Crystal	Space group	System	Functional	Remark	Result	experimental value
NaNbS₂	P6₃/mmc	-3.6% biaxial strain parallel to (101̄0)	DFT (PBE)	-	elastic strain energy 26.89 meV atom⁻¹; half-trace of the in-plane stress tensor (compression negative) -6.740 GPa	-
HfSiO₄	F4̄3m	-	HSE06 hybrid DFT	-	computed energy band gap 6.32 eV	HfSiO4 (amorphous): band gap = 6.0 eV
Lu₂PN	P4/mmm	-	DFT (PBE)	-	DOS within ~0.2 eV of E_F 0.073 states/eV per atom; VRH shear modulus G 89.81 GPa; Young's modulus E in the Hill approximation 212.1 GPa; second-order elastic constant C11 224.9 GPa; second-order elastic constant C12 64.23 GPa; second-order elastic constant C13 41.21 GPa	-
Sr₂TiN₂I₂	I4/mmm	-	DFT (PBE)	-	volume per atom 25.6 Å³/atom	-
PtPdNi₂Si₄	Pm	-2% biaxial strain parallel to (010)	DFT-LDA	-	lattice constant a 5.179 Å; cell length b 3.513 Å; unit cell dimension c 5.664 Å; ρ_calc 8.562 g/cm³; average nearest-neighbor distance 2.299 Å; d_min(Pd–first shell) 2.401 Å	-
hexagonal-diamond Ge	P6₃/mmc	relaxed from the hexagonal diamond structure	DFT (PBEsol)	-	ρ_calc 5.252 g/cm³; average nearest-neighbor distance 2.458 Å; lattice constant a 4.008 Å; unit cell dimension c 6.602 Å; minimum pair distance r_min around Ge sites 2.458 Å	Ge (P63/mmc): a = 3.986, c = 6.577 Å (nanostructure, synchrotron X-ray diffraction); Ge (diamond, Fd-3m): density = 5.32 g/cm³ (298 K)
Sc3InN4	R-3m	+0.75% uniaxial strain along [1-100]	DFT (PBE)	-	elastic strain energy 0.640 meV atom⁻¹; uniaxial stress (tension positive) 2.458 GPa	-
CdC₆	P6/mmm	at 6 GPa	mBJ	-	computed energy band gap 0.00 eV	-
CsKWF₆	P4/nmm	-	WC	doubtful	DOS within ~0.4 eV of E_F 0.851 states/eV per atom	-
C₅HfN₈	I4̄	-	DFT (PBEsol)	-	ρ_calc 4.663 g/cm³; average nearest-neighbor distance 1.394 Å; lattice constant a 6.745 Å; unit cell dimension c 5.489 Å; mean distance d_avg of the 4 nearest atoms from the Hf site 2.067 Å	-
YInGa₂O₆	P3̄m1	-3% biaxial strain parallel to (0001)	DFT-LDA	-	harmonic average of the effective mass of holes over crystal directions 1.897 m₀	-
Cd₃B₂Sn₃C₂	P6̄m2	biaxially strained by +1.6% in the (0001) plane, cell otherwise fixed	r2SCAN meta-GGA	doubtful	DOS within ~0.2 eV of E_F 0.209 states/eV per atom	-
Ru2Cu	P4/mmm	-	DFT (PBE)	-	DOS within ~0.2 eV of E_F 1.526 states/eV per atom; average v_F 3.729 10⁵ m/s	-
KSn₂PCl₆	P4/mmm	-	PET-OMAD-S (machine-learned potential)	-	VRH shear modulus G 7.06 GPa; Young's modulus E in the Hill approximation 19.39 GPa; second-order elastic constant C11 62.31 GPa; second-order elastic constant C12 1.93 GPa; second-order elastic constant C13 10.95 GPa; second-order elastic constant C33 56.19 GPa	-
GaS	-	2D sheet, biaxial strain ε_∥ = +2.4%	WC	-	lowest Γ-point phonon frequency excluding acoustic modes (imaginary reported as negative) 66.23 cm⁻¹	-
L12 CuNi₃	-	-	r2SCAN meta-GGA	doubtful	magnetic moment per atom 0.43 μB per atom	-